Formula & Space group & Case & Theory & Remark & Result & measured \\
\hline
KNaBa$_{2}$F$_{6}$ (potassium sodium barium fluoride) & #11 & - & r²SCAN & - & crystal density 3.87 g/cm3; cohesive energy per atom 4.73 eV atom⁻¹ & - \\
ZnHfN$_{2}$ (zinc hafnium nitride) & #122 & - & r²SCAN & - & volume 13.4 Å³/atom & - \\
BaTm$_{2}$O$_{4}$ (barium thulium oxide) & #11 & - & GGA-PBE & - & crystal density 7.19 g/cm3; energy relative to competing phases 28 meV atom⁻¹ & - \\
FeAuF5 & P-1 & - & r2SCAN+U & - & net spin moment 0.00 μB per atom & - \\
Co2GeO4 & Fd-3m & - & a test of r2SCAN's magnetic order (no splitting calculated) & - & HSE06-calculated average altermagnetic (AM) splitting of opposite-spin bands 0.000 eV & - \\
TiRuRhGe (titanium ruthenium rhodium germanide) & #216 & - & r²SCAN & - & E$_{form}$ -0.69 eV atom⁻¹ & - \\
LiZnP (lithium zinc phosphide) & #216 & - & r2SCAN+rVV10 & - & volume 15.3 Å³/atom & volume = 16.08 Å³/atom (diffraction) \\
ZnTiB$_{2}$O$_{6}$ & #148 & compare: mixture & PBEsol against the same mixture & - & energy above the competing phase assemblage at the GGA-PBEsol level 64 meV atom⁻¹ & - \\
NdSn4Sb4 & R-3m & - & GGA-PBEsol & 4f moments left out & net spin moment 0.00 μB per atom & - \\
ReN2Cl3 & Cm & - & r2SCAN+rVV10 & - & volume 26.9 Å³/atom & - \\
KNbF$_{6}$ (potassium niobium fluoride) & #225 & - & r²SCAN & - & E$_{form}$ -3.39 eV atom⁻¹ & - \\
K-Au compound KAu$_{2}$ & #227 & - & r²SCAN & - & incompressibility 66 GPa & - \\